First-principles data

PBE0@PBE run on Pb3AsPO8 (R3m), at 4 GPa finished: calculated energy gap = 5.21 eV
PBEsol run on CdSe5Zn4 (R3m, no. 160) finished: cell volume per atom = 23.5 Å³ per atom
EAM (force field) run on AgCo3 (Pmmm, no. 47), -1.5% (001) biaxial strain finished: cell volume per atom = 12.7 Å³ per atom
PBEsol run on Zn5HgTe6 (P3m1) finished: calculated energy gap = 0.75 eV
r2SCAN run on Bi2O3 (P-3m1) finished: cell volume per atom = 15.4 Å³ per atom; vs expt.: Bi2O3 (P-421c): volume = 16.88 Å³/atom (diffraction)
PBE run on Cd2S3SeZn2 (P3m1, no. 156) finished: electron effective mass m* = 0.13 mₑ
PBEsol run on cuprite-type argentous oxide, -1.6% (110) biaxial strain (remark: without LO-TO splitting) finished: ω_max(Γ) = 575 cm-1; vs expt.: unstrained Ag2O (Pn-3m): highest zone-centre phonon = 540 cm⁻¹ (powder, 300 K, far-infrared absorption)
PBE+D3(BJ) run on AlB3N2P2 (Imm2, no. 44) (remark: doubtful) finished: hole conductivity effective mass (directional harmonic mean) = 0.456 mₑ